Computed values

Calculations on RbHgBr3 (space group Pm-3m, #221) (on the lattice of CsHgBr3) with DFT-r2SCAN yield a mean density of states in a window of roughly ±0.2 eV centred on E_F of 0.154 states/eV per atom.
With DFT-PBEsol, we obtain for In5AlP3Sb3 (space group Amm2, #38) (+2.4% uniaxial strain along [010]) a mean density of states in a window of roughly ±0.4 eV centred on E_F of 0.376 states/eV per atom, an E(ε) − E(0) of 4.752 meV per atom and a uniaxial normal stress (compression negative) of 2.680 GPa.
Calculations on PbSnMgSe3 (space group I4mm, #107) with r2SCAN+SOC (remark: doubtful: it includes the strain energy of another functional's geometry) yield a formation energy of -0.76 eV atom⁻¹.
Calculations on PbGe9 (space group I-4m2) with mBEEF (remark: doubtful: it includes the strain energy of another functional's geometry) yield a formation energy of 0.09 eV atom⁻¹.
Calculations on AlNb3 (space group Immm, #71) with MACE-MPA-0 (machine-learned potential) yield a volume of 17.7 Å³/atom.
Calculations on SiO2 (space group P1) with DFT-PBEsol yield a lowest ω_opt(Γ) (< 0 if imaginary) of 50.40 cm^-1, an average electronic part of the relative permittivity of 2.051 and a polarization-averaged long-wavelength refractive index of 1.432. Measurements on SiO2 (amorphous) find an electronic permittivity of 2.13 (293 K, square of refractive index). Measurements on SiO2 (tridymite) find a refractive index of 1.47 (average).
With SevenNet-l3i5+D3(BJ) (machine-learned potential), we obtain for CO2 (space group P42/mnm, #136) (at 1 GPa) a lowest ω_opt(Γ) (< 0 if imaginary) of 88.84 cm^-1.
Calculations on LaYO2Te (space group I4mm, #107) (-2.4% biaxial strain in the (001) plane) with DFT-PBEsol yield an electron effective mass of 5.08 mₑ.
Calculations on RhPt8 (space group I4/mmm, #139) (-1.5% uniaxial strain along [001]) with r2SCAN+SOC yield a volume of 15.1 Å³/atom.
With DFT-HSE06, we obtain for Cd4ZnO5 (space group R3m, #160) (at 8 GPa) a calculated band-gap energy of 1.01 eV. When Cd0.8Zn0.2O (alloy, Fm-3m) is measured, the optical gap is 2.52 eV (film, Optical gap).
With EV93, we obtain for ZrSSe (space group Pmn21, #31) a calculated band-gap energy of 0.91 eV. Measurements on ZrSSe (alloy, P-3m1) find a band gap of 1.32 eV (optical absorption).
Calculations on Ta2GaC MAX phase with SOGGA yield a volume of 13.9 Å³/atom.